Crystal, Symmetry, System, Functional, Remark, Result, measured
BaLu2Zr, P-6m2, -, PBE+SOC, -, computed E_gap 0.00 eV, -
VBr3, -, "sheet, +1.5% biaxial strain in its plane", GGA-PBEsol, -, WF 5.50 eV, -
Ag2Au3Pd4Sn3, P-3m1, -, MS2, -, DOS near EF (about ±0.4 eV) 0.392 states/eV per atom, -
ordered Ga0.5Al0.5P, P3m1, uniaxial [0001] strain of +0.8%, GGA-PBE, -, mean atomic volume 20.9 Å^3/atom, -
MoVS4, P-6m2, at 1.5 GPa, vdW-DF-cx, -, mean atomic volume 16.7 Å^3/atom, -
CNTaZr, R3m, "under biaxial strain of +4.5% in the (0001) plane, other dimensions fixed", GGA-PBE, -, mean nearest-neighbour distance 2.307 Å; shortest Zr nearest-neighbour distance 2.359 Å; first-shell Zr bond distance (max.) 2.411 Å, -
ordered Ge0.75Si0.25, P-6m2, uniaxial [0001] strain of -3%, LDA, without LO-TO splitting, top zone-centre optical mode 409 cm-1, -
GeMgSb2, Pna21, +0.5% (001) biaxial strain, GGA-PBEsol, -, me* 0.04 m0, -
AsB, P63/mmc, +1.5% (0001) biaxial strain, rev-vdW-DF2, -, mean atomic volume 18.8 Å^3/atom, unstrained AsB (F-43m): volume = 13.63 Å³/atom (diffraction)
Br4CoCr3S4, -, "two-dimensional crystal, εxx = +2.4%, other strain components zero, x ∥ shortest lattice vector", GGA-PBEsol, -, largest single-site spin moment (m_max) 2.669 Bohr magnetons; ΔE vs. the undeformed cell 4.870 meV per atom; uniaxial membrane stress (negative in compression) 2.503 N/m, -
ordered Ge0.5Si0.5O2, Imm2, P = 2.5 GPa, HSE06@PBE, -, computed smallest direct gap 6.276 eV, -
Ge2SbScSe5, -, "two-dimensional crystal, both in-plane lattice constants changed by +1.5%", GGA-PBEsol, doubtful, E_vac − E_CBM 4.40 eV, -
TiNbMo2N4, Cm, -, GGA-PBEsol, -, DOS near EF (about ±0.2 eV) 0.448 states/eV per atom, -
hexagonal O3W, P6/mmm, -, PET-OMat-S (machine-learned potential), doubtful, total energy with respect to the P21/c structure 2.68 meV per atom, -
MoReS4, P-6m2, -, r²SCAN, -, DOS near EF (about ±0.2 eV) 0.394 states/eV per atom; spin polarization near the Fermi level 62.60 %; largest single-site spin moment (m_max) 0.784 Bohr magnetons, -
BePbS2, P3m1, -, rev-vdW-DF2, -, mean atomic volume 21.5 Å^3/atom, -